First-principles data

With HSE06+D3, we obtain for PbCl4 (I-42m) (at 1.5 GPa) a calculated band gap of 3.09 eV.

Calculations on the Pt-Rh compound Pt$_{3}$Rh (Pm$\bar{3}$m, No. 221) (lattice parameters set to Mn$_{3}$Rh values) with HSE12 yield a calculated band gap of 0.00 eV.

With HISS, we obtain for the Sr-Sc compound Sr$_{2}$Sc (I4/mmm, No. 139) a calculated band gap of 0.00 eV.

Calculations on PbCsBr$_{2}$Cl (Cmc2$_{1}$, No. 36) with r²SCAN+SOC yield a calculated band gap of 2.43 eV. Experimentally, PbCsBr2Cl (phase not stated) has a band gap of 2.57 eV (polycrystal).

With vdW-DF-C09, we obtain for the Sc-Zr-Ag compound Sc$_{2}$ZrAg$_{3}$ (P4/mmm, No. 123) a calculated band gap of 0.00 eV.

With DSH, we obtain for HfGeO$_{4}$ (I4$_{1}$/amd, No. 141) a calculated band gap of 7.65 eV.

Calculations on AlInBeTeSe$_{3}$ (P1, No. 1) with WC yield a calculated band gap of 1.12 eV.

Calculations on AcAlF$_{6}$ (actinium aluminum fluoride) (R$\bar{3}$m, No. 166) (under an applied pressure of 8 GPa) with HSE06 yield a calculated band gap of 10.35 eV.

Calculations on Ti2Mo2CN (Imm2) with HSE06 yield a calculated band gap of 0.00 eV.

Calculations on ordered LaGe$_{0.5}$Si$_{0.5}$ (Amm2, No. 38) with HSE12 yield a calculated band gap of 0.00 eV.

With B1WC, we obtain for CsRbK$_{2}$I$_{4}$ (cesium rubidium potassium iodide) (P2/m, No. 10) a calculated band gap of 4.84 eV.

Calculations on Cu$_{4}$Si (copper silicide) (Cmmm, No. 65) with HSE06 yield a calculated band gap of 0.00 eV.

With HISS+SOC, we obtain for La$_{4}$NAsSb$_{2}$ (P2/m, No. 10) a calculated band gap of 0.00 eV.

With HSE06, we obtain for SrTiO3 (Imma) a calculated band gap of 3.38 eV. Measurements on SrTiO3 (perovskite, Pm-3m) find a band gap of 3.25 eV (ellipsometry).

With rVV10, we obtain for CoAsS4 (C2/m) (remark: doubtful: the gap is so narrow that the bands may be crossed or inverted) a calculated band gap of 0.14 eV.

With HISS, we obtain for In$_{6}$P$_{3}$AsSb$_{2}$ (P3m1, No. 156) (-1% uniaxial strain parallel to [1$\bar{1}$00]) a calculated band gap of 0.32 eV.

With LDA, we obtain for Al2ScGaN4 (R3m) a calculated band gap of 1.25 eV.

With r²SCAN+D3(BJ), we obtain for ZrHf$_{2}$SeTe$_{5}$ (P3m1, No. 156) (under an applied pressure of 4 GPa) a calculated band gap of 0.00 eV.

Calculations on CdHg$_{3}$ZnSe$_{5}$ (cadmium mercury zinc selenide) (Imm2, No. 44) (under an applied pressure of 4 GPa) with PBEsol yield a calculated band gap of 0.00 eV.

With DD-r²SCANH, we obtain for GeC$_{2}$N$_{4}$ (Pn$\bar{3}$m, No. 224) a calculated band gap of 7.92 eV.

Calculations on BaMg2SeS2 (Immm) (+1.5% uniaxial strain along [001]) with PBEsol yield a calculated band gap of 1.65 eV.

With optB88-vdW, we obtain for C-type Lu$_{2}$Si$_{2}$O$_{7}$ a calculated band gap of 4.74 eV. In the lab, Lu2Si2O7 (C2/m) shows an optical gap of 7.15 eV (10 K, exciton peak in synchrotron VUV luminescence excitation).

Calculations on the La-Ni-Al compound LaNiAl$_{3}$ (I4mm, No. 107) with PBEsol yield a calculated band gap of 0.00 eV.

Calculations on BaCrF$_{6}$ (barium chromium fluoride) (R$\bar{3}$m, No. 166) (under an applied pressure of 4 GPa) with r2SCAN (remark: doubtful: the run may have ended in a false, metastable or unconverged electronic or spin state) yield a calculated band gap of 0.00 eV.

Calculations on ZrSe (zirconium selenide) (P4/nmm, No. 129) with WC yield a calculated band gap of 0.00 eV.

Calculations on the Ba-Sr-Mg compound BaSr$_{2}$Mg (P4mm, No. 99) with HSE06 yield a calculated band gap of 0.00 eV.

Calculations on HfSiO$_{4}$ (I4$_{1}$/amd, No. 141) (-1% uniaxial strain parallel to [110]) with PBEsol yield a calculated band gap of 5.36 eV. As measured, unstrained HfSiO4 (amorphous) has a band gap of 6.0 eV.

Calculations on Ga$_{2}$InP$_{2}$As (I$\bar{4}$m2, No. 119) (under an applied pressure of 2 GPa) with SCAN yield a calculated band gap of 1.17 eV.

With WC, we obtain for SnSi3O8 (Cmmm) (on the lattice of GeSi3O8) a calculated band gap of 4.44 eV.

With HSE06, we obtain for Cs$_{2}$KInI$_{4}$ (cesium potassium indium iodide) (P2/m, No. 10) a calculated band gap of 3.59 eV.

With r²SCAN+rVV10, we obtain for PbS2 (Pa-3) a calculated band gap of 0.95 eV.

With HSE06, we obtain for the Y-Zn-Al compound Y$_{3}$Zn$_{2}$Al (P4/mmm, No. 123) a calculated band gap of 0.00 eV.